r²SCAN run on ZrN (zirconium(III) nitride) (P6₃/mmc, No. 194), +1.5% biaxial strain in the (0001) plane finished: V/N = 12 Å^3/atom [observed: unstrained ZrN (Fm-3m): volume = 11.99 Å³/atom (diffraction)]
mBJ run on RbSO₂F (rubidium fluorosulfite) (P2₁/m, No. 11), -1% biaxial strain in the (001) plane (remark: doubtful) finished: electron band mass = 1.81 m₀
GGA-PBE run on HfMgZr₂ (Pmm2, No. 25) finished: density of states N(E) averaged over approximately E_F ± 0.2 eV = 1.122 states/eV per atom
GGA-PBE run on Co₃Fe₂Ni₃ (Pmmm, No. 47), +4.5% biaxial strain in the (001) plane, other dimensions held finished: density of states N(E) averaged over approximately E_F ± 0.2 eV = 0.891 states/eV per atom, spin polarization near the Fermi level = -64.74 %, maximum spin magnetic moment on a single atom = 2.854 Bohr magnetons, strain energy E_s = 54.31 meV atom⁻¹, mean in-plane stress (negative in compression) = 15.31 GPa
PET-MAD-S 1.6 (machine-learned potential) run on Ba₂O₆SnTi (P4/mmm, No. 123), -3% biaxial strain in the (001) plane finished: V/N = 13 Å^3/atom
rSCAN run on CrSi₂ (chromium disilicide) (P6₄22, No. 181), -1.2% uniaxial strain along [0001] finished: electron band mass = 0.90 m₀ [observed: unstrained CrSi2 (C40, P6222): electron mass = 20.2 m_e (density-of-states)]
GGA-PBE run on AlBN₂ (P4̄m2, No. 115), +1% biaxial strain in the (110) plane finished: electron band mass = 0.43 m₀
HSE06+D3(BJ) run on AlAs₃Sb₂ (P3m1, No. 156) finished: calculated bandgap = 0.2 eV
GGA-PBEsol run on MgZn2O3 (Cm) (remark: doubtful: it includes the strain energy of another functional's geometry) finished: total energy minus that of the Cmc21 configuration in which 33% of pairs are unlike = -1.271 meV atom⁻¹
MACE-MPA-0 (machine-learned potential) run on O₆Pb₂SnTi (Imm2, No. 44) (remark: without LO-TO splitting) finished: highest Γ-point phonon frequency = 721 cm⁻¹
GGA-PBEsol run on FeMnNi₂ (I4̄m2, No. 119) (remark: not the ground state) finished: unit-cell edge length a = 3.473 Å, lattice parameter c = 6.806 Å, volumetric mass density = 9.229 g/cc, mean nearest-neighbor separation = 2.431 Å, shortest Mn–neighbor distance in the first coordination shell = 2.431 Å, distance from Mn to its farthest first-shell neighbor = 2.456 Å
PW91 run on Co₃FeNi₃Pd (P4̄m2, No. 115), +1.2% uniaxial strain along [001] finished: density of states N(E) averaged over approximately E_F ± 0.2 eV = 1.117 states/eV per atom, spin polarization near the Fermi level = -69.53 %, maximum spin magnetic moment on a single atom = 2.620 Bohr magnetons
PET-MAD-S 1.6 (machine-learned potential) run on Li2SbPO6 (R-3) finished: C44 = 155.2 GPa, Poisson's ratio ν_H in the Hill approximation = 0.220, longitudinal sound velocity v_l (polycrystalline) = 8.542 km s⁻¹, polycrystalline transverse sound velocity = 5.116 km s⁻¹, θ_D from the mean sound velocity = 818.6 K
GGA-PBEsol run on Cl₆Cs₂InLi (P4/mmm, No. 123), +0.8% biaxial strain in the (001) plane finished: harmonic average of the effective mass of holes over crystal directions = 1.800 m₀, strain energy E_s = 0.454 meV atom⁻¹, mean in-plane stress (negative in compression) = 0.472 GPa
PET-OMat-S (machine-learned potential) run on Ag3Al5 (Amm2), +1.5% uniaxial strain along [001] finished: V/N = 17 Å^3/atom
r²SCAN run on SnGe (P63mc) finished: V/N = 29 Å^3/atom
revTPSS run on Cr₃Fe₃Sn₂ (P6̄m2, No. 187) (remark: doubtful: it includes the strain energy of another functional's geometry) finished: enthalpy of formation = 0.1 eV atom⁻¹
GGA-PBE run on Ta2NbWO8 (C2/m), +2.4% biaxial strain in the (001) plane, other dimensions held (remark: doubtful) finished: strain energy E_s = 20.86 meV atom⁻¹
GGA-PBE run on AgCu₂Sn (Pm, No. 6) finished: V/N = 16 Å^3/atom
GGA-PBE run on HfMnPt (P6̄2c, No. 190) finished: maximum spin magnetic moment on a single atom = 3.310 Bohr magnetons
SevenNet-0 (machine-learned potential) run on SrFe2Bi2 (I4/mmm) (remark: without LO-TO splitting) finished: highest Γ-point phonon frequency = 168 cm⁻¹
LDA run on AlAs (aluminium arsenide) finished: V/N = 22 Å^3/atom [observed: volume = 22.67 Å³/atom (diffraction)]
r²SCAN run on In (I4/mmm) finished: V/N = 26 Å^3/atom [observed: volume = 25.49 Å³/atom (diffraction)]
PBE+D3(BJ) run on CaHfI₂O₂ (P4mm, No. 99), at 2 GPa finished: V/N = 21 Å^3/atom
LDA run on CuS₃ScSr (Cmcm, No. 63) (remark: doubtful: it includes the strain energy of another functional's geometry) finished: enthalpy of formation = -1.8 eV atom⁻¹
GGA-PBE run on SnSc2HfO6 (P4/mmm), at 6 GPa finished: V/N = 12 Å^3/atom
GGA-PBE run on YCrO3 (R-3c), -1.5% biaxial strain in the (0001) plane finished: unit-cell edge length a = 5.388 Å, lattice parameter c = 13.01 Å, volumetric mass density = 5.752 g/cc, mean nearest-neighbor separation = 2.008 Å, shortest Y–neighbor distance in the first coordination shell = 2.203 Å, distance from Y to its farthest first-shell neighbor = 2.203 Å [observed: unstrained YCrO3 (Pnma): density = 5.78 g/cm³]
GGA-PBEsol run on Hf₃NSi₄Zr₂ (R3m, No. 160) finished: enthalpy of formation = -0.8 eV atom⁻¹
GFN1-xTB (tight binding) run on Al₃As₄B (P4̄3m, No. 215) finished: V/N = 19 Å^3/atom
PW91 run on Br₃Cd₂HgI₃ (I4̄m2, No. 119), at 0.5 GPa finished: calculated bandgap = 0.0 eV
GGA-PBE run on AgLuS₂ (I4₁/amd, No. 141) finished: calculated minimum vertical band gap = 2.535 eV
GGA-PBEsol run on AuC₄Rb₄Rh (P3̄m1, No. 164) finished: calculated bandgap = 0.6 eV